{"formula": "LaSeO3F", "sg": "P-1", "xc": "mBEEF", "atomic volume [Å3/atom]": 19.6}
{"formula": "Ca3Sc4O9", "sg": "R-3", "xc": "MACE-MPA-0 (machine-learned potential)", "wavenumber of the lowest-lying optical phonon at the Brillouin zone centre (negative if imaginary) [cm^-1]": -217.6}
{"formula": "CaIn2Ga2", "sg": "P-3m1", "xc": "DFT (PBEsol)", "average DOS within approximately ±0.2 eV of the Fermi level [states/eV per atom]": 0.363, "intraband plasma frequency ωp (isotropic average) [eV]": 4.732, "ab-plane unscreened plasma frequency [eV]": 4.276, "c-axis unscreened plasma energy [eV]": 5.532, "mean ρ0 × λ over crystal directions [10⁻¹⁶ Ω m²]": 17.39, "ρ0λ within the basal plane [10⁻¹⁶ Ω m²]": 20.29}
{"formula": "MgCdSn2O6", "sg": "R3", "xc": "DFT (r2SCAN)", "remark": "without LO-TO splitting", "top zone-centre optical mode [cm^-1]": 703}
{"formula": "O1-NiO2", "case": "+1.5% strain applied along the [1-100] axis", "xc": "DFT-LDA", "atomic volume [Å3/atom]": 8.9}
{"formula": "Si3C2", "sg": "Cm", "case": "(001) plane strained biaxially by -0.8%", "xc": "hybrid DFT (HSE06)", "calculated E_gap [eV]": 0.00}
{"formula": "YZrAl4", "sg": "F-43m", "xc": "AM05", "atomic volume [Å3/atom]": 18.5}
{"formula": "B3PAsSb", "sg": "P3m1", "xc": "DFT (r2SCAN)", "wavenumber of the lowest-lying optical phonon at the Brillouin zone centre (negative if imaginary) [cm^-1]": 110.2, "mean phonon thermal conductivity κph at a temperature of 300 K [W m-1 K-1]": 156.6, "κL (⊥ c, 300 K) [W m-1 K-1]": 192.8, "lattice thermal conductivity parallel to c (300 K) [W m-1 K-1]": 84.08, "direction-averaged lattice contribution to the thermal conductivity at room temperature with every element isotopically pure [W m-1 K-1]": 179.4}
{"formula": "CuAu-ordered CuGaS2", "xc": "DFT (r2SCAN)", "hole effective mass (harmonic mean over directions) [m_e]": 0.431, "Hill shear modulus [GPa]": 38.62, "aggregate Young's modulus Y (VRH) [GPa]": 100.9, "C11 [GPa]": 150.9, "C12 [GPa]": 41.68, "C13 [GPa]": 69.89, "experiment": "CuGaS2 (I-42d): hole mass = 0.69 m_e (single crystal, Hall-effect analysis)"}
{"formula": "Zn4Se2STe", "sg": "I-42m", "xc": "DFT (r2SCAN)", "hole effective mass (harmonic mean over directions) [m_e]": 0.335, "maximum zone-centre vibrational frequency of the computational cell [cm^-1]": 291.5, "mixing enthalpy with respect to I-42m Zn4Se3Te and I-42m Zn4S3Te [meV atom⁻¹]": -2.245}
{"formula": "P4SeS", "sg": "P-1", "xc": "r²SCAN+rVV10", "ΔHf [eV/atom]": -0.06}
{"formula": "NbFeCoSi", "sg": "F-43m", "xc": "PBEsol+SOC", "average DOS within approximately ±0.2 eV of the Fermi level [states/eV per atom]": 0.322, "highest spin magnetic moment among all atomic sites [μ_B]": 1.089, "maximum on-site orbital magnetic moment (absolute value) [μ_B]": 0.038}
{"formula": "ScAl5N6", "sg": "P31m", "xc": "r²SCAN-L", "calculated direct gap Eg,dir [eV]": 4.073}
{"formula": "Mg2YCu2", "sg": "I4/mmm", "xc": "DFT (r2SCAN)", "atomic volume [Å3/atom]": 19.5}
{"formula": "Ga6P2As3Sb", "sg": "P-4m2", "xc": "r²SCAN+D3(BJ)-ATM+SOC", "atomic volume [Å3/atom]": 22.6}
{"formula": "Al2GeS", "sg": "I-42d", "xc": "PBE0+SOC", "remark": "without LO-TO splitting", "top zone-centre optical mode [cm^-1]": 404}
{"formula": "rock-salt InAs", "sg": "Fm-3m", "xc": "r²SCAN-L", "atomic volume [Å3/atom]": 23.3, "experiment": "InAs (F-43m): volume = 27.79 Å³/atom (diffraction)"}
{"formula": "SrMg2PtPb", "sg": "I4mm", "xc": "MACE-MPA-0 (machine-learned potential)", "remark": "doubtful: it relaxed to a cell whose proportions differ from the given one's by over 8%; without LO-TO splitting", "top zone-centre optical mode [cm^-1]": 243}
{"formula": "reidite (ZrSiO4)", "sg": "I4_1/a", "xc": "HISS", "calculated E_gap [eV]": 6.94, "experiment": "ZrSiO4 (I41/amd): band gap = 7.1 eV (estimate from synchrotron-excited luminescence spectra)"}
{"formula": "Rb3KSe2", "sg": "P-4m2", "xc": "PET-OMat-S (machine-learned potential)", "atomic volume [Å3/atom]": 43.3}
{"formula": "HfSeH2", "sg": "R-3m", "xc": "r²SCAN+rVV10", "ΔHf [eV/atom]": -0.87}
{"formula": "DyIrSi3", "sg": "I4mm", "xc": "MVS", "remark": "doubtful: the cells may be in different spin or electronic states, so their differences needn't come from the stated change", "average DOS within approximately ±0.2 eV of the Fermi level [states/eV per atom]": 1.160, "spin polarization around the Fermi energy [%]": -81.21, "highest spin magnetic moment among all atomic sites [μ_B]": 4.836, "experiment": "ordered moment = 8.7 μB (for Dy, average moment, incommensurate modulated structure, 161Dy Mossbauer)"}
{"formula": "MoMn2Al", "sg": "Fm-3m", "xc": "vdW-DF2", "atomic volume [Å3/atom]": 13.4}
{"formula": "RhCu2Al", "sg": "I4/mmm", "xc": "MACE-MPA-0 (machine-learned potential)", "wavenumber of the lowest-lying optical phonon at the Brillouin zone centre (negative if imaginary) [cm^-1]": 129.9}